DFT (r2SCAN) run on ordered Ge0.3125Si0.6875 (Pm), +2% biaxial strain parallel to (010) finished: ΔE vs. the undeformed cell = 10.75 meV/atom, direction-averaged in-plane stress σip (positive for tension) = 4.058 GPa
DFT (r2SCAN) run on Ga2SeTe2, 2D form, in the Sc2SeTe2 lattice finished: D(E) averaged from about 0.2 eV below to about 0.2 eV above EF = 0.395 states/eV per atom
DFT (PBE) run on Ag-In compound Ag7In3 (P3m1), uniaxial strain ε = +1.6% along [0001] (remark: doubtful: the k-mesh, or the interpolation on it, may be too coarse) finished: cell volume per atom = 20 Å³ per atom
DFT (r2SCAN) run on ordered Sn0.5Ge0.5S2, 2D form (remark: doubtful: it includes the strain energy of another functional's geometry) finished: E_f = -0.4 eV atom⁻¹
PBE+D3 run on cesium auride (CsAu) (Pm-3m), in the RbAu lattice finished: theoretical electronic band gap = 0.6 eV; vs experimental value: unstrained CsAu (CsCl type, Pm-3m): optical gap 2.6 eV (298 K)
PBE+U run on Mn2O3 (Ia-3) finished: largest single-site spin moment (m_max) = 4.000 Bohr magnetons; vs experimental value: Mn2O3 (Pbca): ordered moment 3.5 μB (for Mn, 2 K, neutron powder diffraction)
PET-OMAD-S (machine-learned potential) run on ordered HgS0.5Se0.5 (R-3m) finished: wavenumber of the lowest-lying optical phonon at the Brillouin zone centre (negative if imaginary) = -93.51 cm⁻¹
PBEsol+D4 run on ordered K0.5NaLi0.5O (I4mm) finished: cell volume per atom = 16 Å³ per atom
r²SCAN+rVV10 run on Pt2Se4Te2V (P-3m1), +2% biaxial strain parallel to (0001) finished: D(E) averaged from about 0.2 eV below to about 0.2 eV above EF = 0.496 states/eV per atom, near-EF spin polarization = 66.47 %, largest single-site spin moment (m_max) = 1.895 Bohr magnetons
PET-OMat-S (machine-learned potential) run on Fe-Pt-Ni compound Fe5Pt3Ni2 (P4/mmm) finished: c44 = 121.3 GPa, ν (Hill average) = 0.276, longitudinal wave speed cL in a polycrystal = 4.942 km s⁻¹, S-wave velocity of the polycrystalline material = 2.750 km s⁻¹, Debye temperature from elastic wave velocities = 390.4 K
PET-OMAD-S (machine-learned potential) run on GeO6Si2 (C2), +1.6% biaxial strain parallel to (100) finished: cell volume per atom = 13 Å³ per atom
DFT (PBE) run on Cd3Ge3STe5 (Pmmm) finished: theoretical electronic band gap = 0.0 eV